{"compound": "Pb2ScTaO6", "space_group": "Pmm2, no. 25", "method": "rVV10", "mass density [g/cm³]": 8.666, "nearest-neighbor distance averaged over all atoms [Å]": 2.076, "length of lattice vector a [Å]": 4.066, "b [Å]": 8.218, "unit cell dimension c [Å]": 4.223, "average distance from the Sc site to its 5 nearest neighbors [Å]": 2.087}
{"compound": "Nb2MoSi6", "space_group": "Immm, no. 71", "method": "DFT-PBE", "mass density [g/cm³]": 5.758, "nearest-neighbor distance averaged over all atoms [Å]": 2.656, "length of lattice vector a [Å]": 3.259, "b [Å]": 8.118, "unit cell dimension c [Å]": 9.816, "average distance from the Nb site to its 10 nearest neighbors [Å]": 2.695}
{"compound": "FeSi", "space_group": "Pm-3m", "method": "DFT-PBEsol", "mass density [g/cm³]": 6.739, "nearest-neighbor distance averaged over all atoms [Å]": 2.377, "length of lattice vector a [Å]": 2.745, "minimum nearest-neighbour distance for Fe [Å]": 2.377, "expt.": "FeSi (Pm-3m): a = 2.77 Å (film, X-ray diffraction); FeSi (cubic, P213): density = 6.09 g/cm³ (theoretical density)"}
{"compound": "CdHgZnS3", "space_group": "P3m1, no. 156", "method": "DFT-PBEsol", "mass density [g/cm³]": 5.686, "nearest-neighbor distance averaged over all atoms [Å]": 2.425, "length of lattice vector a [Å]": 4.015, "unit cell dimension c [Å]": 9.924, "average distance from the S site to its 4 nearest neighbors [Å]": 2.469}
{"compound": "Hg3Se2Te", "space_group": "P6_3mc, no. 186", "method": "DFT-r2SCAN", "mass density [g/cm³]": 7.755, "nearest-neighbor distance averaged over all atoms [Å]": 2.709, "length of lattice vector a [Å]": 4.469, "unit cell dimension c [Å]": 21.97, "average distance from the Hg site to its 4 nearest neighbors [Å]": 2.742}
{"compound": "NaYIr5Ag5", "space_group": "Cmm2, no. 35", "method": "DFT-PBEsol", "mass density [g/cm³]": 12.20, "nearest-neighbor distance averaged over all atoms [Å]": 2.642, "length of lattice vector a [Å]": 5.317, "b [Å]": 9.349, "unit cell dimension c [Å]": 8.828, "mean first-shell distance at the Ag site [Å]": 2.858}
{"compound": "CoV2", "space_group": "Fm-3m, no. 225", "method": "DFT-PBEsol", "mass density [g/cm³]": 6.503, "nearest-neighbor distance averaged over all atoms [Å]": 2.371, "length of lattice vector a [Å]": 5.477, "average distance from the V site to its 4 nearest neighbors [Å]": 2.371}
{"compound": "cubic perovskite LiTaO3", "method": "DFT-PBE", "mass density [g/cm³]": 6.346, "nearest-neighbor distance averaged over all atoms [Å]": 2.140, "length of lattice vector a [Å]": 3.952, "average distance from the Li site to its 12 nearest neighbors [Å]": 2.794, "expt.": "LiTaO3 (3m, R3c): density = 7.45 g/cm³ (single crystal)"}
{"compound": "Pb8S3Se5", "space_group": "Pmmm", "method": "DFT-r2SCAN", "mass density [g/cm³]": 7.835, "nearest-neighbor distance averaged over all atoms [Å]": 3.035, "length of lattice vector a [Å]": 4.313, "b [Å]": 8.627, "unit cell dimension c [Å]": 12.24}
{"compound": "ordered NaBr0.75Cl0.25", "space_group": "Pm-3m, no. 221", "system": "+2% (001) biaxial strain", "method": "DFT-r2SCAN", "mass density [g/cm³]": 2.941, "nearest-neighbor distance averaged over all atoms [Å]": 2.907, "minimum first-shell coordination distance d_min of Cl [Å]": 2.907, "maximum first-shell bond length around chlorine [Å]": 2.986, "lattice strain perpendicular to the (001) planes [%]": -0.679}
{"compound": "HfSi2", "space_group": "Fddd, no. 70", "method": "DFT-PBE", "mass density [g/cm³]": 8.019, "nearest-neighbor distance averaged over all atoms [Å]": 2.639, "length of lattice vector a [Å]": 5.058, "b [Å]": 8.628, "unit cell dimension c [Å]": 8.909, "average distance from the Hf site to its 14 nearest neighbors [Å]": 2.967, "expt.": "HfSi2 (Cmcm): density = 8.03 g/cm³ (theoretical density)"}
{"compound": "MgHfO3", "space_group": "R32, no. 155", "method": "DFT-PBEsol", "mass density [g/cm³]": 7.339, "nearest-neighbor distance averaged over all atoms [Å]": 2.044, "length of lattice vector a [Å]": 5.257, "unit cell dimension c [Å]": 14.22, "average distance from the Hf site to its 6 nearest neighbors [Å]": 2.083}